Calculated properties

monoclinic NaAgAuAs (sodium silver gold arsenide) (space group No. 12), (2+2) SL / PET-OMAD-S (machine-learned potential) (remark: doubtful: it relaxed to a cell whose proportions differ from the given one's by over 8%) / ΔEf: -0.15 eV atom⁻¹
FeCoPt2Pd2Ni2 (space group Pmmm), 2 + 2 superlattice / MACE-MPA-0 (machine-learned potential) / ΔEf: -0.08 eV atom⁻¹
orthorhombic FeNiB2 (iron nickel boride) (space group No. 38) / LDA / ΔEf: -0.43 eV atom⁻¹
MgZnCd2Te4 (space group P-4m2), 1 + 1 superlattice / PBE (remark: doubtful: it includes the strain energy of another functional's geometry) / ΔEf: -0.54 eV atom⁻¹
monoclinic HfZrS2Te2 (space group No. 6) / PBE+D3(BJ) / ΔEf: -1.26 eV atom⁻¹
orthorhombic SnPbSi4Ge6 (space group No. 25), (1+1) SL / optB86b-vdW (remark: doubtful: it includes the strain energy of another functional's geometry) / ΔEf: 0.11 eV atom⁻¹
cubic ordered InSb0.75P0.25 (space group No. 215) / PET-OMAD-S (machine-learned potential) / ΔEf: -0.08 eV atom⁻¹
iron dibromide, freestanding sheet / SevenNet-0 (machine-learned potential) (remark: doubtful: it includes the strain energy of another functional's geometry) / ΔEf: -0.56 eV atom⁻¹
orthorhombic TaWMo2As4 (tantalum tungsten molybdenum arsenide) (space group No. 25) / PBE / ΔEf: -0.20 eV atom⁻¹
hexagonal SrLaGe4 (strontium lanthanum germanide) (space group No. 191), (1+1) SL / LDA / ΔEf: -0.59 eV atom⁻¹
MoWGe2Si2 (space group Amm2), 1 + 1 superlattice / r²SCAN (remark: doubtful: it includes the strain energy of another functional's geometry) / ΔEf: -0.17 eV atom⁻¹
cubic barium metastannate (space group No. 221) / PBEsol+D3(BJ) (remark: doubtful: it includes the strain energy of another functional's geometry) / ΔEf: -2.42 eV atom⁻¹
tetragonal Sc2InGaAl2N6 (space group No. 99), (1+1) SL / PET-OMat-S (machine-learned potential) / ΔEf: -0.91 eV atom⁻¹
trigonal CdZn3Se2Te2 (space group No. 156) / r²SCAN / ΔEf: -0.63 eV atom⁻¹
monoclinic CsLaHfZrO6 (space group No. 8), (1+1) SL / MACE-MPA-0+D3(BJ) (machine-learned potential) / ΔEf: -3.39 eV atom⁻¹
CaZrIr4 (space group F-43m), 1 + 1 superlattice / PET-OMAD-S (machine-learned potential) / ΔEf: -0.54 eV atom⁻¹
trigonal HfTaZr2Nb2N6 (space group No. 156), (1+1) SL / RPBE (remark: doubtful: it includes the strain energy of another functional's geometry) / ΔEf: -1.15 eV atom⁻¹
trigonal NbWTa2S3Te3Se2 (space group No. 156), (1+1) SL / rVV10 / ΔEf: -0.61 eV atom⁻¹
Bi2ScFeO6 (space group R3), 2 + 2 superlattice / PBE / ΔEf: -1.74 eV atom⁻¹
HCdOCl (space group P63mc) / SevenNet-l3i5 (machine-learned potential) / ΔEf: -1.10 eV atom⁻¹ [experiment: formation enthalpy -498 kJ/mol (powder, 298 K, observed value from the National Bureau of Standards thermochemical tables)]
MnFeCo2Pd2Ni2 (space group Pmmm), 1 + 1 superlattice / PBEsol / ΔEf: 0.00 eV atom⁻¹
tetragonal TiCrN2 (titanium chromium nitride) (space group No. 129), (4+4) SL / MACE-MPA-0 (machine-learned potential) (remark: not the ground state) / ΔEf: -1.09 eV atom⁻¹
monoclinic Ga3AlP2As2 (space group No. 8) / PBE / ΔEf: -0.41 eV atom⁻¹
monoclinic CuNiInSb (copper nickel indium antimonide) (space group No. 6), (1+1) SL / SevenNet-0 (machine-learned potential) / ΔEf: -0.08 eV atom⁻¹
orthorhombic MoNi3 intermetallic (space group No. 59) / r²SCAN / ΔEf: -0.06 eV atom⁻¹
hexagonal SrPtAs (strontium platinum arsenide) (space group No. 194) / LDA / ΔEf: -1.03 eV atom⁻¹
triclinic PtRuNi2Si2Ge2 (space group No. 1), (2+2) SL / PET-OMat-S (machine-learned potential) / ΔEf: -0.44 eV atom⁻¹
orthorhombic ordered PdSn0.5Ge0.5 (space group No. 31) / PET-OMat-S (machine-learned potential) / ΔEf: -0.48 eV atom⁻¹
monoclinic Sc2Ta2AuAg intermetallic (space group No. 8) / r²SCAN (remark: doubtful: it includes the strain energy of another functional's geometry) / ΔEf: -0.09 eV atom⁻¹
monoclinic MgZnPI (space group No. 7), (2+2) SL / SevenNet-l3i5 (machine-learned potential) / ΔEf: -0.56 eV atom⁻¹
orthorhombic PdPtGeSi (space group No. 26), (1+1) SL / PBEsol (remark: doubtful: it includes the strain energy of another functional's geometry) / ΔEf: -0.57 eV atom⁻¹
trigonal Pb4MnFeSe4Te2 (space group No. 156), (1+1) SL / WC (remark: doubtful: it includes the strain energy of another functional's geometry) / ΔEf: -0.29 eV atom⁻¹